When interstitial Ni in rhombohedral Ni3Si4 [R-3m, rhombohedral] is calculated with DFT-r2SCAN, the binding energy (BE) of one additional Ni atom is 0.85 eV, the V(host + one Ni atom) − V(host) is 8.0 Å3 and the ΔM_tot of the cell on adding one Ni atom is 0.00 Bohr magnetons.

When monoclinic V4Ag3O12 [P2/c, monoclinic] is calculated with DFT-r2SCAN (remark: the magnetic order is undecided), the net magnetization is 0.1 μ_B/atom.

We ran DFT-r2SCAN on a He interstitial defect in hexagonal CrNbSi [P-62m, hexagonal] and found that its binding energy (BE) of one additional He atom is -4.09 eV, its V(host + one He atom) − V(host) is 6.2 Å3 and its ΔM_tot of the cell on adding one He atom is -0.15 Bohr magnetons.

When Tl3Mg2F7 [I4/mmm] is calculated with DFT-HSE06, the calculated min. direct gap is 4.64 eV.

We ran DFT-r2SCAN on cubic AlY4Se3 [Pm-3m, cubic] and found that its mass per unit volume is 5.19 g/cc, its E_compound − E_competing phases is 17 meV/atom and its density of states at the Fermi level is 0.30 per eV per atom.

When a S interstitial defect in orthorhombic ZnCd2Te2Se [Cmc2_1, orthorhombic] is calculated with r²SCAN+rVV10, the binding energy (BE) of one additional S atom is -0.93 eV, the V(host + one S atom) − V(host) is 21.9 Å3 and the ΔM_tot of the cell on adding one S atom is 0.00 Bohr magnetons.

When cubic RhHf [Pm-3m, cubic] is calculated with DFT-r2SCAN, the mass per unit volume is 13.56 g/cc, the E_compound − E_competing phases is 71 meV/atom, the cohesive energy per atom is 6.78 eV/atom and the density of states at the Fermi level is 0.86 per eV per atom.

When InOF [Fddd] is calculated with HSE06 with spin-orbit coupling where it matters, at 300 K, the HSE06 electron DOS mass is 0.28 m_0.

When a (101)-oriented surface of β-ZnPd [P4/mmm, tetragonal] is calculated with RPBE, the RPBE-calculated carbon adsorption energy ΔE_C* is 4.384 eV, the RPBE adsorption energy of CH3 is 1.27 eV and the ΔE_C* − ΔE_CH3* from RPBE is 3.12 eV.

When a neutral O monovacancy in tetragonal VNbBa2O6 [I4/mmm, tetragonal] (oxygen chemical potential at its upper limit) is calculated with DFT-r2SCAN, the formation energy E_f is 5.2 eV.

When a (20-21)-oriented surface of trigonal SbTe2 [P-3m1, trigonal] is calculated with r²SCAN+rVV10, the workfunction is 4.8 eV.

When a (321)-oriented surface of cubic InNb6Ta [Pm-3, cubic] is calculated with DFT-r2SCAN, the surface formation energy is 2.5 J/m^2.

We ran DFT-r2SCAN on tetragonal AlW [P4/nmm, tetragonal] and found that its volume per atom is 15 A^3/atom.

We ran DFT-r2SCAN on a (001)-oriented surface of orthorhombic RhSr2O3 [Immm, orthorhombic] and found that its ionization energy is 2.4 eV.

In the lab, Ca3SiO5 (Cm) shows a volume of 13.36 Å³/atom (diffraction). We ran DFT-r2SCAN on hexagonal C3S [P6_3mc, hexagonal] and found that its volume per atom is 14 A^3/atom.

We ran DFT-r2SCAN on triclinic Nb2Y5O12 [P-1, triclinic] and found that its bulk elastic modulus is 160 GPa.